Formula, Symmetry, System, Functional, Calculated largest spacing between adjacent energy levels near the Fermi level [eV], Calculated energy gap between occupied and unoccupied states [eV], lab value
chalcopyrite AgAlS2, I-42d, "tantalum incorporated on the silver sublattice (Ta_Ag), 1 in 10", r2SCAN, 1.692, 0.215, "undoped AgAlS2 (I-42d): band gap = 3.13 eV (single crystal, room-temperature gap)"
tetragonal ordered In0.25Ga0.75P, P-4m2, -, HSE06, 2.160, 2.160, -
trigonal MgCd4Zn3O8, P3m1, -, HSE06, 1.041, 1.041, -
orthorhombic ordered PbS0.25Se0.75, Cmmm, "tellurium incorporated on the selenium sublattice (Te_Se) (site 1 of 2), 1 in 12", RS-DDH, 0.548, 0.548, -